Calculations on trigonal Bi2 Se6 Sn3 in P-31m with MACE-MPA-0 (machine-learned potential) yield a shear modulus (Hill average) of 15.78 GPa, a Young's modulus (Hill average) of 41.32 GPa, an elastic constant C11 of 51.78 GPa, an elastic constant C12 of 26.94 GPa, an elastic constant C13 of 26.33 GPa and an elastic constant C33 of 63.85 GPa.
Calculations on trigonal Ac1 Li3 Sb2 in P-3m1 with SevenNet-l3i5 (machine-learned potential) yield a shear modulus (Hill average) of 16.30 GPa, a Young's modulus (Hill average) of 42.94 GPa, an elastic constant C11 of 64.27 GPa, an elastic constant C12 of 23.86 GPa, an elastic constant C13 of 27.20 GPa and an elastic constant C33 of 66.68 GPa.
With DFT (LDA), we obtain for KTl3I4 in Cmmm a shear modulus (Hill average) of 8.11 GPa, a Young's modulus (Hill average) of 21.55 GPa, a Poisson's ratio (Hill average) of 0.329, a longitudinal speed of sound in a polycrystal of 2.276 km/s and a transverse speed of sound in a polycrystal of 1.149 km/s.
Calculations on monoclinic Co1 Cu4 In1 in Pm with MACE-MPA-0 (machine-learned potential) yield a shear modulus (Hill average) of 29.33 GPa, a Young's modulus (Hill average) of 81.32 GPa, a Poisson's ratio (Hill average) of 0.386, a longitudinal speed of sound in a polycrystal of 4.238 km/s, a transverse speed of sound in a polycrystal of 1.824 km/s and an elastic Debye temperature of 258.1 K.
Calculations on orthorhombic Al1 Co5 Ir1 Mo1 in Amm2 with MACE-MPA-0 (machine-learned potential) yield a shear modulus (Hill average) of 87.13 GPa, a Young's modulus (Hill average) of 228.7 GPa, a Poisson's ratio (Hill average) of 0.312, a longitudinal speed of sound in a polycrystal of 5.517 km/s, a transverse speed of sound in a polycrystal of 2.883 km/s and an elastic Debye temperature of 418.5 K.
With PET-OMat-S (machine-learned potential), we obtain for cubic Mo1 Ta1 in Fd-3m (cell parameters taken from WMo) a shear modulus (Hill average) of 79.64 GPa, a Young's modulus (Hill average) of 218.4 GPa, an elastic constant C11 of 394.7 GPa, an elastic constant C12 of 226.0 GPa, an elastic constant C44 of 76.67 GPa and a Poisson's ratio (Hill average) of 0.371.
Calculations on PdPtBi2O8 in P2/m with PET-OMat-S (machine-learned potential) yield a shear modulus (Hill average) of 60.58 GPa, a Young's modulus (Hill average) of 160.2 GPa, a Poisson's ratio (Hill average) of 0.322, a longitudinal speed of sound in a polycrystal of 5.131 km/s, a transverse speed of sound in a polycrystal of 2.628 km/s and an elastic Debye temperature of 369.3 K.
Calculations on Ba2MnTeO6 in Fm-3m with DFT (PBEsol) yield a shear modulus (Hill average) of 38.15 GPa, a Young's modulus (Hill average) of 104.5 GPa, an elastic constant C11 of 147.7 GPa, an elastic constant C12 of 125.9 GPa, an elastic constant C44 of 82.02 GPa and a largest spin moment on one atom of 4.276 μB. Experiment gives it an ordered moment of 4.34 μB (for Mn, 2.1 K, neutron powder diffraction).
With SevenNet-0 (machine-learned potential), we obtain for monoclinic Lu1 Nb1 Se4 in C2/c a shear modulus (Hill average) of 14.74 GPa, a Young's modulus (Hill average) of 40.33 GPa, a Poisson's ratio (Hill average) of 0.368, a longitudinal speed of sound in a polycrystal of 3.264 km/s, a transverse speed of sound in a polycrystal of 1.493 km/s and an elastic Debye temperature of 172.6 K.
Calculations on triclinic Ag1 Al1 Ge1 S4 in P1 with PET-MAD-S 1.6 (machine-learned potential) yield a shear modulus (Hill average) of 15.09 GPa, a Young's modulus (Hill average) of 39.23 GPa, a highest zone-centre vibration of the computed cell of 489.9 cm⁻¹, an energy relative to the I-4 order of 98.65 meV/atom, a Poisson's ratio (Hill average) of 0.300 and a longitudinal speed of sound in a polycrystal of 3.885 km/s.
Calculations on rhombohedral Al5 Ga1 In1 P7 in R3m with PET-OMAD-S (machine-learned potential) yield a shear modulus (Hill average) of 40.35 GPa, a Young's modulus (Hill average) of 103.5 GPa, an elastic constant C11 of 140.7 GPa, an elastic constant C12 of 52.20 GPa, an elastic constant C13 of 43.24 GPa and an elastic constant C33 of 153.0 GPa.
Calculations on monoclinic Co4 Fe4 Ge3 Si1 in Cm with PET-OMat-S (machine-learned potential) yield a shear modulus (Hill average) of 56.47 GPa, a Young's modulus (Hill average) of 151.1 GPa, a highest zone-centre vibration of the computed cell of 365.1 cm⁻¹, an energy relative to the Pm order of -1.729 meV/atom, a Poisson's ratio (Hill average) of 0.338 and a longitudinal speed of sound in a polycrystal of 5.250 km/s.
With MACE-MPA-0 (machine-learned potential), we obtain for monoclinic Ag8 In3 in C2/m a shear modulus (Hill average) of 19.42 GPa, a Young's modulus (Hill average) of 53.45 GPa, a Poisson's ratio (Hill average) of 0.377, a longitudinal speed of sound in a polycrystal of 3.205 km/s, a transverse speed of sound in a polycrystal of 1.427 km/s and an elastic Debye temperature of 179.3 K.
With Stillinger-Weber (force field), we obtain for tetragonal Cd3 Hg2 S4 Se1 in I-4m2 a shear modulus (Hill average) of 31.97 GPa, a Young's modulus (Hill average) of 81.53 GPa, an elastic constant C11 of 106.2 GPa, an elastic constant C12 of 31.28 GPa, an elastic constant C13 of 43.27 GPa and an elastic constant C33 of 95.73 GPa.
With PET-OMat-S (machine-learned potential), we obtain for Tl2LiMnH6 in P-3m1 (remark: doubtful: it relaxed to a cell whose proportions differ from the given one's by over 8%) a shear modulus (Hill average) of 7.52 GPa, a Young's modulus (Hill average) of 19.55 GPa, an elastic constant C11 of 28.90 GPa, an elastic constant C12 of 14.83 GPa, an elastic constant C13 of 2.44 GPa and an elastic constant C33 of 50.01 GPa.
With DFT (PBEsol), we obtain for pyrite-type cobalt phosphosulphide a shear modulus (Hill average) of 138.9 GPa, a Young's modulus (Hill average) of 330.5 GPa, an elastic constant C11 of 421.2 GPa, an elastic constant C12 of 55.87 GPa and an elastic constant C44 of 115.5 GPa.
Calculations on monoclinic Ag2 Cd1 S2 Se2 Si1 in C2 with PET-MAD-S 1.6 (machine-learned potential) yield a shear modulus (Hill average) of 14.54 GPa, a Young's modulus (Hill average) of 39.94 GPa, a Poisson's ratio (Hill average) of 0.373, a longitudinal speed of sound in a polycrystal of 3.779 km/s, a transverse speed of sound in a polycrystal of 1.700 km/s and an elastic Debye temperature of 198.3 K.
Calculations on cubic Cr4 Ga1 Mo1 in F-43m with PET-OMat-S (machine-learned potential) yield a shear modulus (Hill average) of 80.87 GPa, a Young's modulus (Hill average) of 216.4 GPa, an elastic constant C11 of 320.5 GPa, an elastic constant C12 of 173.8 GPa, an elastic constant C44 of 86.34 GPa and a Poisson's ratio (Hill average) of 0.338.
Calculations on monoclinic Li1 O6 Os1 Sc2 in P2_1/c with SevenNet-0 (machine-learned potential) yield a shear modulus (Hill average) of 42.27 GPa, a Young's modulus (Hill average) of 109.0 GPa, a Poisson's ratio (Hill average) of 0.289, a longitudinal speed of sound in a polycrystal of 4.968 km/s, a transverse speed of sound in a polycrystal of 2.707 km/s and an elastic Debye temperature of 403.9 K.
With DFT (PBEsol), we obtain for tetragonal As2 Ga1 In1 in P-4m2 (cell parameters taken from InGaSb2) a shear modulus (Hill average) of 23.76 GPa, a Young's modulus (Hill average) of 48.94 GPa, an elastic constant C11 of 50.34 GPa, an elastic constant C12 of -2.98 GPa, an elastic constant C13 of 4.14 GPa and an elastic constant C33 of 44.92 GPa.
With MACE-MPA-0 (machine-learned potential), we obtain for orthorhombic Al7 Cu5 in Amm2 a shear modulus (Hill average) of 30.88 GPa, a Young's modulus (Hill average) of 84.12 GPa, a Poisson's ratio (Hill average) of 0.362, a longitudinal speed of sound in a polycrystal of 5.353 km/s, a transverse speed of sound in a polycrystal of 2.490 km/s and an elastic Debye temperature of 345.7 K.
With DFT (PBEsol), we obtain for tetragonal Ga1 N5 Sc4 in I-4m2 (cell parameters taken from In4GaN5) a shear modulus (Hill average) of 50.60 GPa, a Young's modulus (Hill average) of 132.4 GPa, an elastic constant C11 of 205.1 GPa, an elastic constant C12 of 46.02 GPa and an elastic constant C13 of 91.79 GPa.
With PET-OMat-S (machine-learned potential), we obtain for cubic Mn3 Nb1 Te4 in P-43m a shear modulus (Hill average) of 5.71 GPa, a Young's modulus (Hill average) of 15.83 GPa, an elastic constant C11 of 29.46 GPa, an elastic constant C12 of 20.20 GPa, an elastic constant C44 of 6.56 GPa and a Poisson's ratio (Hill average) of 0.387.
With PET-OMAD-S (machine-learned potential), we obtain for LiTiRhGe in F-43m (on the lattice of LiHfRhGe) a shear modulus (Hill average) of 47.57 GPa, a Young's modulus (Hill average) of 123.2 GPa, an elastic constant C11 of 131.9 GPa, an elastic constant C12 of 83.79 GPa, an elastic constant C44 of 74.87 GPa and a Poisson's ratio (Hill average) of 0.294.
Calculations on tetragonal Al1 In2 N4 Y1 in I4/mmm with MACE-MPA-0 (machine-learned potential) yield a shear modulus (Hill average) of 93.98 GPa, a Young's modulus (Hill average) of 239.0 GPa, an elastic constant C11 of 253.1 GPa, an elastic constant C12 of 110.7 GPa, an elastic constant C13 of 133.1 GPa and an elastic constant C33 of 331.4 GPa.
With DFT (r2SCAN), we obtain for tetragonal hafnium germanate in I4_1/amd a shear modulus (Hill average) of 95.55 GPa, a Young's modulus (Hill average) of 250.7 GPa, an elastic constant C11 of 395.1 GPa, an elastic constant C12 of 84.10 GPa and an elastic constant C13 of 148.5 GPa.
Calculations on rhombohedral In1 La4 Li2 Rh1 in R-3m with MACE-MPA-0 (machine-learned potential) yield a shear modulus (Hill average) of 6.17 GPa, a Young's modulus (Hill average) of 17.44 GPa, an elastic constant C11 of 41.89 GPa, an elastic constant C12 of 39.95 GPa, an elastic constant C13 of 17.96 GPa and an elastic constant C33 of 65.50 GPa.
Calculations on Mo2IrAg2Pt3 in Pmm2 (on the lattice of Mo2IrCo2Pt3) with PET-OMat-S (machine-learned potential) yield a shear modulus (Hill average) of 100.3 GPa, a Young's modulus (Hill average) of 274.6 GPa, a Poisson's ratio (Hill average) of 0.368, a longitudinal speed of sound in a polycrystal of 5.297 km/s, a transverse speed of sound in a polycrystal of 2.417 km/s and an elastic Debye temperature of 334.0 K.
Calculations on hexagonal Cu1 Si1 Zr1 in P6_3/mmc with SevenNet-0 (machine-learned potential) yield a shear modulus (Hill average) of 44.17 GPa, a Young's modulus (Hill average) of 118.5 GPa, an elastic constant C11 of 190.6 GPa, an elastic constant C12 of 98.16 GPa, an elastic constant C13 of 100.6 GPa and an elastic constant C33 of 147.7 GPa.
With PET-OMat-S (machine-learned potential), we obtain for cubic N1 Nb1 Ti3 in Pm-3m (cell parameters taken from Hf3NbN) a shear modulus (Hill average) of 37.33 GPa, a Young's modulus (Hill average) of 96.67 GPa, an elastic constant C11 of 103.7 GPa, an elastic constant C12 of 65.93 GPa, an elastic constant C44 of 58.77 GPa and a Poisson's ratio (Hill average) of 0.295.
Calculations on Mn5Co in Cmmm with PET-OMat-S (machine-learned potential) yield a shear modulus (Hill average) of 90.77 GPa, a Young's modulus (Hill average) of 221.7 GPa, a Poisson's ratio (Hill average) of 0.221, a longitudinal speed of sound in a polycrystal of 5.536 km/s, a transverse speed of sound in a polycrystal of 3.313 km/s and an elastic Debye temperature of 488.3 K.
With DFT (LDA), we obtain for LiH2OCl in Pmma a shear modulus (Hill average) of 18.61 GPa, a Young's modulus (Hill average) of 48.05 GPa, a Poisson's ratio (Hill average) of 0.291, a longitudinal speed of sound in a polycrystal of 5.647 km/s and a transverse speed of sound in a polycrystal of 3.067 km/s.